With PBEsol, we obtain for BaTi2O5 in C2 (-2.4% biaxial strain in the (100) plane) a lattice constant a of 17.15 Å, a lattice constant b of 3.816 Å, a lattice constant c of 9.196 Å, a density of 5.322 g/cm³, a mean distance to the nearest neighbour of 1.943 Å and a shortest distance from Ti to its first shell of neighbours of 1.724 Å. When BaTi2O5 (C2) is measured, a = 16.909, b = 3.937, c = 9.419 Å (single crystal, on the paper's own axes). When unstrained BaTi2O5 (monoclinic, C2) is measured, the density is 5.2 g/cm³ (single crystal).